Computed values

MoZrTi$_{2}$Si$_{4}$ (Pmm2) was studied in DFT-r2SCAN, where its density equals 5.222 g/cm³, its mean distance to the nearest neighbour equals 2.567 Å, its lattice constant a equals 3.586 Å, its lattice constant b equals 7.384 Å, its lattice constant c equals 4.747 Å and its mean distance from the Zr site to its 12 nearest neighbours equals 2.898 Å. Within DFT-PBEsol, ordered Zr$_{0.5}$Ti$_{0.5}$Mo$_{2}$N$_{3}$ (P$\bar{3}$m1) ((0001) in-plane biaxial strain of +2.25%, no out-of-plane cell relaxation) is found to have a mean distance to the nearest neighbour of 2.185 Å, a shortest distance from Ti to its first shell of neighbours of 2.154 Å and a longest distance from Ti to its first shell of neighbours of 2.154 Å. Within PW91, GeSi$_{2}$ (P$\bar{3}$m1) (+3.6% isotropic strain within the (0001) plane) (remark: without LO-TO splitting) is found to have a highest zone-center phonon of 474 cm-1. MoNbN$_{2}$ (P$\bar{3}$m1) ((10$\bar{1}$0) in-plane biaxial strain of +2%, no out-of-plane cell relaxation) was studied in DFT-PBEsol, where its calculated band gap equals 0.00 eV. bunsenite (nickel(II) oxide) was studied in LDA (VWN) (remark: not the ground state; doubtful), where its density of states within about 0.2 eV of the Fermi level equals 0.990 states/eV per atom, its mean Fermi velocity equals 4.025 10⁵ m/s and its largest spin moment on one atom equals 0.000 μB. Experiment gives NiO (Fm-3m) an ordered moment of 1.8 μB (for Ni, antiferromagnetic). PtSnSSe$_{3}$ (P3m1) was studied in PBE+D3(BJ), where its formation energy equals -0.40 eV/atom. VHfSi$_{2}$ (R$\bar{3}$m) was studied in PET-OMat-S (machine-learned potential), where its lowest optical phonon at the zone centre (negative if imaginary) equals 173.6 cm⁻¹. alpha-diplatinum silicide ([100] axis strained uniaxially by +2.4%) was studied in DFT-PBEsol, where its calculated band gap equals 0.00 eV. CrMo$_{2}$Zr$_{3}$N$_{6}$ (P3m1) was studied in DFT-HSE06 (remark: not the ground state), where its magnetic moment equals 0.19 μB/atom. MgCu2-type TiBe$_{2}$ (under an applied pressure of 9 GPa) was studied in DFT-r2SCAN, where its volume equals 10.4 Å³/atom. Within DFT-PBEsol, ordered InGa$_{0.5}$Al$_{0.5}$O$_{3}$ (Cm) (-1% isotropic strain within the (001) plane) is found to have a hole mass (harmonic mean over directions) of 2.492 m_e, an energy relative to the unstrained cell of 1.851 meV/atom and a mean in-plane stress, positive in tension of -2.287 GPa. Within DFT (LDA), Zn$_{6}$MnV (P4/mmm) (-1.6% isotropic strain within the (001) plane) is found to have a density of states within about 0.2 eV of the Fermi level of 0.415 states/eV per atom, a spin polarisation near the Fermi level of 8.74 %, a largest spin moment on one atom of 1.905 μB, an energy relative to the unstrained cell of 4.261 meV/atom and a mean in-plane stress, positive in tension of -3.446 GPa. Within WC, Sn$_{8}$AuCo (C222) (lattice fixed to that of PdAuSn$_{8}$) is found to have a density of states within about 0.2 eV of the Fermi level of 0.421 states/eV per atom. Within PET-OMAD-S (machine-learned potential), zinc blende gallium(III) arsenide is found to have a volume of 22.7 Å³/atom. In the lab, GaAs (F-43m) shows a volume of 22.59 Å³/atom (diffraction). Within PBE+D3(BJ), VTi$_{2}$S$_{2}$Se$_{4}$ (P3m1) ([1$\bar{1}$00] axis strained uniaxially by -0.75%) is found to have a lattice constant a of 3.373 Å, a lattice constant c of 17.31 Å, a density of 5.106 g/cm³, a mean distance to the nearest neighbour of 2.457 Å, a shortest distance from Ti to its first shell of neighbours of 2.391 Å and a longest distance from Ti to its first shell of neighbours of 2.545 Å. IrGe (Pnma) (+1% isotropic strain within the (001) plane) was studied in TPSS, where its volume equals 15.8 Å³/atom. As measured, unstrained IrGe (Pnma) has a volume of 15.37 Å³/atom (diffraction). W3MoS4Se4 (P3m1) (-3% biaxial strain in the (0001) plane) was studied in DFT-PBEsol, where its electron effective mass equals 0.41 m_e. Within PET-OMat-S (machine-learned potential), Al$_{2}$Cu$_{3}$Co$_{2}$ (R3m) (-1% isotropic strain within the (0001) plane) is found to have an energy relative to the unstrained cell of 1.992 meV/atom and a mean in-plane stress, positive in tension of -2.673 GPa. Within DFT-PBE, TiNb$_{3}$Ta$_{2}$C$_{6}$ (Pm) is found to have a density of states within about 0.4 eV of the Fermi level of 0.343 states/eV per atom. Within GLLB-SC, alpha-CdSO4 (Pmn21) is found to have a calculated smallest direct gap of 5.894 eV. Within rigid-ion Morse (force field), ordered Sn$_{0.25}$Ge$_{0.5}$Si$_{0.25}$O$_{2}$ (Pmmm) ([010] axis strained uniaxially by -1%) is found to have an energy relative to the unstrained cell of 1.207 meV/atom and a uniaxial stress, positive in tension of -4.004 GPa. Zr9WMn3Ni (P63/mmc) was studied in DFT-PBE, where its formation energy equals -0.11 eV/atom. Within DFT-PBEsol, NaZnP (P4/nmm) (+3% uniaxial strain along [001], other dimensions held) is found to have a lowest optical phonon at the zone centre (negative if imaginary) of 108.5 cm⁻¹. ordered Mg$_{0.4}$Zn$_{0.6}$S$_{0.8}$Se$_{0.2}$ (R3m) ([11$\bar{2}$0] axis strained uniaxially by +4.5%) was studied in PET-OMat-S (machine-learned potential), where its energy relative to the unstrained cell equals 8.764 meV/atom and its uniaxial stress, positive in tension equals 2.775 GPa. Within DFT-PBEsol, ordered In$_{0.5}$Ga$_{0.5}$P$_{0.5}$Sb$_{0.5}$ (Pmm2) (remark: doubtful: it includes the strain energy of another functional's geometry) is found to have a formation energy of -0.13 eV/atom. Pb2ZrSnO6 (P4mm) was studied in RPBE, where its calculated smallest direct gap equals 2.293 eV. Fe$_{3}$Ru$_{3}$S$_{8}$ (R$\bar{3}$m) was studied in MACE-MPA-0 (machine-learned potential), where its bulk modulus equals 110 GPa. Within MACE-MPA-0 (machine-learned potential), Pb2RuSnO6 (C2/m) is found to have a volume of 13.4 Å³/atom. Within Stillinger-Weber (force field), Cd2HgS3 (P3m1) is found to have a volume of 24.9 Å³/atom. Within DFT-PBE, wurtzite zinc(II) selenide (P6$_{3}$mc) (-0.75% isotropic strain within the (0001) plane) is found to have a calculated smallest direct gap of 1.282 eV. Experimentally, unstrained ZnSe (wurtzite, P63mc) has a band gap of 2.8 eV. Within SevenNet-l3i5 (machine-learned potential), TiZrHfN$_{3}$ (Imm2) is found to have a formation energy of -1.73 eV/atom. Within PET-OMat-S (machine-learned potential), ordered Hf$_{0.75}$Zr$_{0.25}$N (C2/m) ([001] axis strained uniaxially by +2%) is found to have an energy relative to the unstrained cell of 4.133 meV/atom and a uniaxial stress, positive in tension of 5.651 GPa.